crystal  space group  theory  formation energy [eV per atom]  experiment
potassium plumbate (K2PbO3)  P63/mcm, #193  DFT-r2SCAN  -1.4  -
ZnNiP4O12  C2/c, #15  r2SCAN+U  -2.3  -
La3Ta2N6  I4/mmm, #139  optB86b-vdW  -1.6  -
GdTa4O12  Pm, #6  DFT-r2SCAN  -3.1  -
Pd5Ga3  Pbam, #55  DFT-r2SCAN  -0.6  -
Li7TaO6  R3  DFT-r2SCAN  -2.4  -
pyrochlore cadmium pyrotantalate  -  DFT-HSE06  -2.3  -
delafossite cuprous chromite  -  r2SCAN+U  -1.7  formation enthalpy -670.8 kJ/mol (delafossite 3R, powder, 298 K, third-law analysis of literature emf data with measured heat capacity)
AcTiO3  Pm-3m, #221  DFT-r2SCAN  -3.5  -
Sr7Mo4O19  C2/m, #12  r2SCANh  -2.8  -
Pb2Bi2Te5  P-3m1  r2SCAN+rVV10  -0.3  formation enthalpy -225 kJ/mol
yttrium orthoaluminate perovskite  -  r2SCAN+U  -3.7  formation enthalpy -1813.4 kJ/mol (perovskite, 298 K)
CaAl2Ge2  P-3m1, #164  DFT-PBEsol  -0.4  -
Sn2O3  R-3  vdW-DF3-opt2  -1.6  -
chalcopyrite lithium gallium telluride  -  r2SCANh  -0.8  -
Al4Se3  Pnnm, #58  r2SCAN+rVV10  -0.5  -
GdHfB4  P6/mmm, #191  DFT-r2SCAN  -0.8  -
Ga4GeSb2Te  I-42m  r2SCAN+rVV10  -0.2  -
Ag2HgSnSe2S2  C2, #5  r2SCAN+rVV10  -0.3  -
Zn4Ta2O9  P-3c1, #165  DFT-r2SCAN  -2.3  -
BiGaO4  Cmmm, #65  DFT-HSE06  -1.2  -
tristrontium aluminate (Sr3Al2O6)  I4/mmm, #139  DFT-r2SCAN  -3.2  Sr3Al2O6 (Pa-3): formation enthalpy -844.79 kcal/mol, or -3.3303 eV/atom (298 K)
lithium titanium silicate (Li2TiSiO5)  Pnma, #62  PBE0  -2.9  -
SrNb4VO12  P1, #1  r2SCAN+U  -3.0  -
Sn7SiO16  Immm, #71  DFT-r2SCAN  -1.9  -
ZrSnO4  Cmmm, #65  HSEsol  -2.7  -
Sc3SbTe2  Immm, #71  DFT-r2SCAN  -1.2  -
PrMo2Si2C  P4/mmm, #123  r2SCAN+rVV10  -0.5  -
Zr5As2Te4  R-3m, #166  r2SCAN+D4  -1.2  -
TaIr5  P4/mmm  r2SCAN+rVV10  -0.5  -
Sc3MnNi8  R3m, #160  DFT-r2SCAN  -0.4  -
MgRhP  Pnma, #62  r2SCAN+rVV10  -0.8  -